First-principles data

* tetragonal zinc aluminum selenide (I-42m): MS1 volume 24 Å³/atom [expt.: ZnAl2Se4 (I-4): volume = 23.58 Å³/atom (diffraction)]
* W2MoS6 (Cm), +1.2% biaxial strain in the (001) plane: r²SCAN+D3(BJ) volume 18 Å³/atom